Calculated properties

Cs2GeSe4 in P-1, neutral Se-on-Ge antisite, 28-atom cell, from the pure elements
functional: r²SCAN
defect formation enthalpy ΔH_f: 2.14 eV

Sn₂GeTe₂Se₂ in C2/m
functional: r²SCAN
mean atomic volume: 28.3 Å³ per atom

ordered HgSn₀.₅Ge₀.₅As₀.₅P₁.₅ in P1
functional: r²SCAN
mass density: 6.408 g/cm^3
average nearest-neighbor distance ⟨d_NN⟩: 2.433 Å
unit-cell edge length a: 5.866 Å
lattice parameter b: 5.891 Å
lattice parameter c: 7.038 Å
average distance between As and its 4 nearest neighbours: 2.594 Å

(001) Ba₂TaN₃ surface in C2/c, 13.2 Å film
functional: HSE
γ_surf: 0.69 J m-2

MgNiPd₃Ag₄ in Imm2
functional: EAM (force field)
VRH shear modulus G: 34.54 GPa
Young's modulus (Voigt–Reuss–Hill average): 93.96 GPa
maximum zone-centre vibrational frequency of the computational cell: 310.1 cm^-1
mixing energy relative to MgPd₄Ag₄ and MgNi₄Ag₄ in the I4/mmm structure: 1.340 meV per atom
Poisson's ratio (Voigt–Reuss–Hill average): 0.360
polycrystalline longitudinal sound velocity: 4.075 km s⁻¹

TaRh₂Ni in I4/mmm
functional: MACE-MPA-0 (machine-learned potential)
VRH shear modulus G: 94.77 GPa
Young's modulus (Voigt–Reuss–Hill average): 249.4 GPa
elastic stiffness coefficient c11: 305.3 GPa
elastic stiffness coefficient c12: 195.3 GPa
elastic stiffness coefficient c13: 182.0 GPa
elastic stiffness coefficient c33: 299.7 GPa

(10-10) Y₂RhGa₃ surface in P6₃/mmc, 9.4 Å film
functional: vdW-DF-C09
remark: doubtful: it includes the strain energy of another functional's geometry
γ_surf: 1.44 J m-2

Ni₆BSn₂ in Fm-3m
functional: r2SCAN+rVV10
formation energy per atom: -0.21 eV per atom

Sc₃In₅ in Cmmm, neutral vacancy on the indium sublattice (site 1 of 3), 32-atom cell
functional: r²SCAN
density of states within about 0.4 eV of the Fermi energy: 0.600 states/eV per atom

(10-10) Ti₂TaZn₆ surface in P6/mmm, 18.9 Å film
functional: PET-MAD-S 1.6 (machine-learned potential)
γ_surf: 1.67 J m-2

VSnO4 in Cmmm
functional: HSE
Debye temperature from elastic constants: 680.3 K

ordered NbMoS₁.₅Se₂.₅ in Cm, arsenic at the selenium position (site 1 of 5), 1 in 15
functional: rVV10
remark: doubtful: the cell isn't fully relaxed
density of states within about 0.4 eV of the Fermi energy: 0.521 states/eV per atom

MgCd3STe3 in P3m1, (11-20) surface, 11.1 Å film
functional: r²SCAN
computed band-gap energy: 2.04 eV

Zn₇S₄Te₃ in R3m, neutral vacancy on the zinc sublattice (site 3 of 7), 42-atom cell
functional: optPBE-vdW
remark: doubtful: the moment doesn't fit the electron count, so bands are partly filled on this k-mesh
net spin magnetisation per cell: 0.505 μB
maximum local spin moment: 0.085 μB

Sc₃Ga, film, in (10-10) orientation,, about 11 Å thick, with Fe for the outermost Sc
functional: PBEsol+DMFT
largest persistent d-electron local moment in the paramagnet: 2.273 μB
maximum instantaneous local moment of a d shell: 2.575 μB

Mg₄ZnNi₃O₈ in P-6m2
functional: GGA-PBEsol
remark: doubtful: the cell and its end members may not have kept one structure
mixing energy relative to MgZnO₂ and MgNiO₂ in the P3m1 structure: 23.77 meV per atom

(001) CsF₂ surface in I4/mmm, 10.7 Å film
functional: vdW-DF3-opt1
density of states within about 0.2 eV of the Fermi energy: 0.927 states/eV per atom

Ti2Pt9Zn in P4/mmm, neutral Pt vacancy (site 2 of 4), 24-atom cell
functional: r2SCAN+D3(BJ)-ATM
density of states within about 0.4 eV of the Fermi energy: 0.494 states/eV per atom

(10-10) Cd₃SSe₂ surface in P6₃mc, 11.0 Å film
functional: GGA-PBEsol
γ_surf: 0.32 J m-2

Ti₂Nb₅Mo in I4/mmm, tantalum at the niobium position (14-fold site), 1 in 20
functional: rev-vdW-DF2
density of states within about 0.4 eV of the Fermi energy: 1.464 states/eV per atom

Au2Ag3 in I4/mmm, Pt substituting for Ag (next to 4 Ag and 8 Au), 1 in 15
functional: vdW-DF-cx
density of states within about 0.4 eV of the Fermi energy: 0.263 states/eV per atom

K₂H₆CoP₂O₈ in C2/m, sulfur at the oxygen position (2-fold site), 1 in 16
functional: r²SCAN
substitutional energy: 2.82 eV

Rh₂PtIn in P4/mmm, zinc at the indium position, 1 in 8
functional: GAM
remark: doubtful: it includes the strain energy of another functional's geometry
substitutional energy: 0.48 eV

ordered In₀.₅Al₀.₅Se in C2/c
functional: TASK
computed band-gap energy: 1.40 eV

(110) InGaNAs surface in Pmc2₁, 13.2 Å film
functional: r²SCAN
computed band-gap energy: 0.69 eV

(11-20) MgSn₄Te₅ surface in R-3m, 4.4 Å film
functional: vdW-DF-cx
computed band-gap energy: 1.33 eV

HfSnSSe₃, neutral vacancy on the selenium sublattice (site 3 of 3) in a sheet, 24-atom cell
functional: HSE
thickness d from the bottommost to the topmost atom: 3.415 Å
mean outward relaxation of the nearest neighbours around the defect: 0.208 Å
maximum atomic displacement in the host lattice: 0.569 Å

VTiCN in R3m
functional: HSE
density of states within about 0.4 eV of the Fermi energy: 0.366 states/eV per atom

Na3TaS4 in I-42m, (100) surface, 6.2 Å film
functional: GGA-PBEsol
γ_surf: 0.17 J m-2

(100) IrRh₃ surface in I4/mmm, 3.8 Å film
functional: GGA-PBEsol
γ_surf: 2.93 J m-2

Ag in Im-3m
functional: rSCAN
mean atomic volume: 17.4 Å³ per atom
expt.: Ag (Fm-3m): volume 17.06 Å³/atom (diffraction)

Si₂Te₃, neutral silicon-on-tellurium antisite defect in a sheet, 30-atom cell, Si-rich
functional: LDA
remark: doubtful: it includes the strain energy of another functional's geometry
defect formation enthalpy ΔH_f: 1.55 eV